PET-OMat-S (machine-learned potential) run on Cu2CoGeO5 (space group C2/m, #12) finished: volume = 12.3 Å³ per atom
DFT (PBEsol) run on ordered In0.2Ga0.4Al0.4N (space group I4mm, #107) finished: volume = 9.8 Å³ per atom
r²SCAN+SOC run on Ti6CuTeSe (space group P-6, #174) finished: volume = 16.7 Å³ per atom
r2SCAN meta-GGA run on Ba2AgAuAs2 (space group P-6m2) finished: volume = 27.7 Å³ per atom
SevenNet-l3i5 (machine-learned potential) run on chromium boride (Cr3B2) (space group P4/mbm, #127) finished: volume = 9.0 Å³ per atom
HSE06 hybrid DFT run on In3Al2BAs6 (space group Cm) finished: volume = 23.8 Å³ per atom
MACE-MPA-0 (machine-learned potential) run on rhombohedral neodymium oxide fluoride finished: volume = 15.4 Å³ per atom [measured: volume = 14.74 Å³/atom (diffraction)]
PET-OMAD-S (machine-learned potential) run on HfSi6C7 (space group Imm2, #44) finished: volume = 11.0 Å³ per atom
HSE06 hybrid DFT run on ruthenium tantalum vanadium oxide (Ru2TaVO8) (space group Imm2, #44) finished: volume = 10.5 Å³ per atom
PET-MAD-S 1.6 (machine-learned potential) run on Sn4Hg2Se2STe3 (space group Pm) finished: volume = 31.0 Å³ per atom
PET-OMat-S (machine-learned potential) run on ordered Zn0.2Cd0.8S0.4Te0.6 (space group Cm, #8) finished: volume = 30.7 Å³ per atom
r2SCAN meta-GGA run on Ti5Au2Al (space group I4/mmm) finished: volume = 16.7 Å³ per atom